Computed values

crystal	symmetry	system	method	remark	result	experiment
BaH₂Cu₃V₂O₁₀	No. 12	-	HSE06	not the ground state; doubtful	theoretical largest energy gap near the Fermi level 3.074 eV	-
Sr₄AuN₂I	No. 166	neutral Au vacancy (V_{Au}), 32-site supercell	HSE06	-	theoretical largest energy gap near the Fermi level 1.008 eV; total spin magnetic moment of the cell 1 Bohr magnetons; maximum local spin moment 0.042 Bohr magnetons	-
Mg₂Zn₄Se₃Te₃	No. 8	-	HSE06	-	theoretical largest energy gap near the Fermi level 2.169 eV; theoretical E_LUMO − E_HOMO 2.169 eV	-
CaV₂O₅	No. 59	In atom occupying a vanadium lattice site (In_{V}), 1 out of 8	r2SCAN+rVV10	not the ground state	theoretical largest energy gap near the Fermi level 0.783 eV; theoretical E_LUMO − E_HOMO 0.226 eV	-
LaScBi₂O₆	No. 146	Sn atom occupying a Bi lattice site (Sn_{Bi}) (site 2 of 2), 1 out of 6	HSE06	-	theoretical largest energy gap near the Fermi level 1.755 eV; theoretical E_LUMO − E_HOMO 1.520 eV; total spin magnetic moment of the cell 1 Bohr magnetons; maximum local spin moment 0.394 Bohr magnetons	-
YAgSeTe	No. 35	neutral Se-on-Ag antisite defect (Se_{Ag}), 32-site supercell	PBEsol	-	theoretical largest energy gap near the Fermi level 0.750 eV; theoretical E_LUMO − E_HOMO 0.000 eV	-
stannite Cu₂ZnGeS₄	No. 121	Co atom occupying a Cu lattice site (Co_{Cu}), 1 out of 10	HSE06	doubtful	theoretical largest energy gap near the Fermi level 0.928 eV	undoped Cu2ZnGeS4 (stannite, I-42m): band gap 2.25 eV (300 K, direct)
MgCd₄S₂Se₃	No. 8	Li atom occupying a Cd lattice site (Li_{Cd}) (site 2 of 4), 1 out of 12	HSE06	-	theoretical largest energy gap near the Fermi level 1.972 eV; theoretical E_LUMO − E_HOMO 0.000 eV	-
In5Ga3Te4Se4	P3m1	-	HSE06+D3(BJ)	-	theoretical largest energy gap near the Fermi level 0.650 eV; theoretical E_LUMO − E_HOMO 0.650 eV	-
PoS	No. 1	neutral Po vacancy (V_{Po}) (1-fold site), 24-site supercell	HSE06	-	theoretical largest energy gap near the Fermi level 0.538 eV; theoretical E_LUMO − E_HOMO 0.000 eV	-
PbGe₂Br₆	No. 166	neutral native Ge interstitial (Geᵢ), 36-site supercell	rVV10	-	theoretical largest energy gap near the Fermi level 1.320 eV; theoretical E_LUMO − E_HOMO 0.310 eV	-
HfTi3O8	Immm	neutral O vacancy (site 2 of 3), 36-atom cell	HSE06	-	theoretical largest energy gap near the Fermi level 3.280 eV; theoretical E_LUMO − E_HOMO 0.000 eV; total spin magnetic moment of the cell 2 Bohr magnetons; maximum local spin moment 0.301 Bohr magnetons	-
Ba₂VPO₇	No. 8	-	HSE06	-	theoretical largest energy gap near the Fermi level 5.045 eV; theoretical E_LUMO − E_HOMO 5.045 eV	-
CdZn5O6	C222	neutral Zn vacancy (site 2 of 3), 24-atom cell	r2SCAN	-	theoretical largest energy gap near the Fermi level 0.824 eV; theoretical E_LUMO − E_HOMO 0.000 eV	-
CdI2-type SiS₂	-	-	RS-DDH	-	theoretical largest energy gap near the Fermi level 2.394 eV; theoretical E_LUMO − E_HOMO 2.394 eV	-
MgCd₅S₆	No. 146	-	HSE06	-	theoretical largest energy gap near the Fermi level 2.558 eV; theoretical E_LUMO − E_HOMO 2.558 eV	-
Cu2SiS3	Cmc21	-	r2SCAN+D4	-	theoretical largest energy gap near the Fermi level 1.547 eV; theoretical E_LUMO − E_HOMO 1.547 eV	Cu2SiS3 (phase not stated): band gap 2.56 eV
1T-TiS₂	No. 164	Si atom occupying a Ti lattice site (Si_{Ti}), 1 out of 9	HSE06+D3(BJ)	-	theoretical largest energy gap near the Fermi level 0.339 eV; theoretical E_LUMO − E_HOMO 0.339 eV	undoped TiS2 (C6 (CdI2 type), P-3m1): optical gap 0.7 eV (298 K, near-stoichiometric, slightly Ti-rich)
HfS₃	No. 11	Sn atom occupying a S lattice site (Sn_{S}) (site 3 of 3), 1 out of 24	r2SCAN+D3(BJ)	-	theoretical largest energy gap near the Fermi level 0.768 eV; theoretical E_LUMO − E_HOMO 0.768 eV	undoped HfS3 (P21/m): band gap 1.95 eV
dreyerite (BiVO₄)	-	Co atom occupying a Bi lattice site (Co_{Bi}), 25% Co-doped	DD-r2SCANH	-	theoretical largest energy gap near the Fermi level 2.886 eV; theoretical E_LUMO − E_HOMO 2.886 eV; total spin magnetic moment of the cell 4 Bohr magnetons; maximum local spin moment 3.059 Bohr magnetons	-
MgCd₂ZnSe₄	No. 156	P atom occupying a Se lattice site (P_{Se}) (next to 3 Mg and 1 Zn), 1 out of 16	HLE17	doubtful: the moment doesn't fit the electron count, so bands are partly filled on this k-mesh	theoretical largest energy gap near the Fermi level 1.678 eV; theoretical E_LUMO − E_HOMO 0.000 eV	-
NaBTiO₄	No. 82	-	r2SCAN+D3(BJ)	-	theoretical largest energy gap near the Fermi level 4.553 eV; theoretical E_LUMO − E_HOMO 4.553 eV	-
CdHgC₄N₄S₄	No. 82	-	DD-RSH-CAM	-	theoretical largest energy gap near the Fermi level 5.214 eV; theoretical E_LUMO − E_HOMO 5.214 eV	band gap 3.27 eV
MnS	No. 36	-	HSE06	-	theoretical largest energy gap near the Fermi level 3.499 eV; theoretical E_LUMO − E_HOMO 3.499 eV; maximum local spin moment 4.259 Bohr magnetons	MnS (α, Fm-3m): ordered moment 5 μB (for Mn, 4.2 K)
Cu2ZnSnS4	Pmn21	In substituting for Zn, 1 in 4	PBEsol	-	theoretical largest energy gap near the Fermi level 0.286 eV; theoretical E_LUMO − E_HOMO 0.000 eV	-
Cd4Hg3SeTe6	P1	neutral Te vacancy (site 1 of 6), 28-atom cell	GW (G0W0@HSE06)	-	theoretical largest energy gap near the Fermi level 1.293 eV; theoretical E_LUMO − E_HOMO 1.293 eV	-
Tl₂HgSiTe₄	No. 121	neutral Hg vacancy (V_{Hg}), 32-site supercell	r2SCAN+rVV10	doubtful: the moment doesn't fit the electron count, so bands are partly filled on this k-mesh	theoretical largest energy gap near the Fermi level 0.637 eV; theoretical E_LUMO − E_HOMO 0.000 eV	-
Sn₃PtSSe₇	No. 1	-	GW (G0W0@r2SCAN)	doubtful	theoretical largest energy gap near the Fermi level 0.759 eV; theoretical E_LUMO − E_HOMO 0.759 eV	-
wurtzite InAs	No. 186	Ta atom occupying an In lattice site (Ta_{In}), 12.5% Ta-doped	r2SCAN	-	theoretical largest energy gap near the Fermi level 0.338 eV; theoretical E_LUMO − E_HOMO 0.000 eV	InAs (wurtzite, P63mc): band gap 0.48 eV (nanostructure, 10 K, polarized photocurrent spectroscopy)
cubic MgO₂	-	As atom occupying a Mg lattice site (As_{Mg}), 1 out of 16	LDA	doubtful: the cell's symmetry or starting geometry may have kept it from a lower structure	theoretical largest energy gap near the Fermi level 1.724 eV; theoretical E_LUMO − E_HOMO 0.000 eV	MgO2 (Pa-3): optical gap 4.41 eV (nanostructure, UV-Vis absorption)
AgFeF₄	No. 63	-	HSE12s	not the ground state	theoretical largest energy gap near the Fermi level 4.113 eV; theoretical E_LUMO − E_HOMO 4.113 eV; maximum local spin moment 4.339 Bohr magnetons	-
Na2MnTeO6	R3	F substituting for O (3-fold site), 1 in 24	r2SCAN+rVV10	-	theoretical largest energy gap near the Fermi level 1.040 eV; theoretical E_LUMO − E_HOMO 1.040 eV	-